DFT results

In experiments on InGaO3 (β-Ga2O3 type, C2/m), the band gap is 3.3 eV (approximate). r2SCAN+D3(BJ) gives InGaO3 (Cmc21) a computed electronic band gap of 2.15 eV. rev-vdW-DF2 gives TaTe2 (Pa-3) an electronic density of states near the Fermi level (within about 0.4 eV) of 1.253 states/eV per atom and an energy difference ΔE with respect to the P63/mmc phase of 388.5 meV atom⁻¹. CHGNet 0.3.0 (machine-learned potential) gives KLuS2 (R-3m) a bulk modulus of 40 GPa. optB86b-vdW gives AuPF6 (F-43m) a computed electronic band gap of 1.20 eV. PET-MAD-S 1.6 (machine-learned potential) gives RbMgInTe2 (Cmme) a softest optical mode frequency at q = 0 (negative if unstable) of -31.78 cm-1. SevenNet-0 (machine-learned potential) gives Mg2Hf7O16 (R-3) an elastic constant C44 of 87.93 GPa, an isotropic Poisson ratio (VRH) of 0.315, a longitudinal sound velocity v_l (polycrystalline) of 5.606 km s⁻¹, a shear sound speed (polycrystalline) of 2.911 km s⁻¹ and a θ_D from the mean sound velocity of 423.5 K. SCAN+rVV10 predicts that Sc2O (P-3m1) has a V/N of 15.5 Å³/atom. Experimentally, unstrained MoC (phase not stated) has a band gap of 0 eV (a metal, no gap). HSE06 gives γ-MoC (uniaxial [1-100] strain of +2%) a computed electronic band gap of 0.00 eV. HSE06 predicts that Sr4SnS5 (I4/m) has a V/N of 27.1 Å³/atom. HSE06 predicts that ordered In0.25Al0.75Sb0.5As0.5 (R3m) ((0001) plane strained biaxially by -1.5%) has a (0001) out-of-plane strain of 0.815 %. Measurements on unstrained Nb2O5 (phase not stated) find an electron mass of 3 m_e (density-of-states). HSE06 predicts that R-Nb2O5 (uniaxial [001] strain of -1.2%) has an average electron effective mass of 0.58 m_0. HSE06 predicts that MoInO4 (Cmmm) has a maximum local spin moment of 0.916 Bohr magnetons. PBEsol predicts that RuRhAl (Cmcm) has a mass density of 9.333 g/cm3, a mean nearest-neighbour distance of 2.527 angstrom, a lattice parameter a of 4.255 angstrom, a unit-cell edge length b of 8.587 angstrom, a cell length c of 4.498 angstrom and an average nearest-neighbor distance at the 14-coordinate Rh site of 2.785 angstrom. GW (G0W0@HSE06) gives Pb2CdS2Se (Imm2) ([001], [100] shear strain component = +2.25%) a computed electronic band gap of 1.29 eV. PBEsol+DMFT predicts that HfTiMoS6 (R3) has a largest long-lived d-shell local moment in the paramagnetic state of 1.213 Bohr magnetons and a largest equal-time local magnetic moment of any d shell of 2.078 Bohr magnetons. PBEsol gives Mo5RuGe2 (P-4m2) a V/N of 14.6 Å³/atom. rev-vdW-DF2 predicts that Zr2TiWSi4 (Pm) ((001) plane strained biaxially by +2.25%) has a computed electronic band gap of 0.00 eV. B3LYP gives CaV2O6 (P-31m) a computed electronic band gap of 3.40 eV. r2SCAN+rVV10 gives β-Mg2V2O7 (uniaxial [010] strain of +1%) a strain-induced change in total energy of 0.408 meV atom⁻¹ and a σ (uniaxial, tension positive) of 1.094 GPa. r²SCAN gives ordered Hf0.25Zr0.75P (P-3m1) (ordered, space group P-3m1, 20% unlike pairs) a mass density of 6.465 g/cm3, a mean nearest-neighbour distance of 2.609 angstrom, a lattice parameter a of 3.697 angstrom and a cell length c of 25.01 angstrom. r²SCAN gives Ti3Co3GeSi2 (P-6) (uniaxial [0001] strain of +1.5%) an electronic density of states near the Fermi level (within about 0.2 eV) of 0.640 states/eV per atom, a strain-induced change in total energy of 1.799 meV atom⁻¹ and a σ (uniaxial, tension positive) of 3.327 GPa. rVV10 predicts that B2 CoSi ((110)-layered antiferromagnetic order) has a V/N of 10.8 Å³/atom. HSE06 predicts that Sr2Bi2O2Se3 (C2/m) (under an applied pressure of 6 GPa) has a computed lowest direct bandgap of 1.668 eV. HSE06 predicts that SrHOF (P63mc) ([1-100], [11-20] shear strain component = +4.5%) (remark: doubtful: two programs disagree under PBEsol) has a hole effective mass m_h* harmonically averaged over directions of 7.591 m_0. MS-B86bl predicts that Ga6P2AsSb3 (P3m1) (+2% biaxial strain in the (0001) plane, other dimensions held) has a computed electronic band gap of 0.00 eV. mTASK predicts that Mg8Si3GeO16 (Pm) has a computed electronic band gap of 6.94 eV. r²SCAN gives InCdGaF6 (P312) a V/N of 17.0 Å³/atom. rev-vdW-DF2 predicts that Fe3Ni (P2/m) has an electronic density of states near the Fermi level (within about 0.2 eV) of 1.028 states/eV per atom, an average Fermi velocity of 2.677 10⁵ m/s, a spin polarization near the Fermi level of -39.85 % and a maximum local spin moment of 2.474 Bohr magnetons. r2SCAN+D3(BJ) predicts that C26H10N4 (P-1) (at 8 GPa) has a computed electronic band gap of 0.37 eV. PBEsol predicts that NaLaZr2O6 (R3) (remark: doubtful) has a hole effective mass m_h* harmonically averaged over directions of 3.497 m_0 and an elastic constant C44 of 66.10 GPa. r²SCAN gives La3Cu4Sn4 (I-43m) a heat of formation of -0.44 eV/atom. In experiments on PtSn (P63/mmc), the formation enthalpy is -117.2 kJ/mol (298 K, direct calorimetry). r²SCAN gives NiAs-type PtSn (P63/mmc) a heat of formation of -0.61 eV/atom.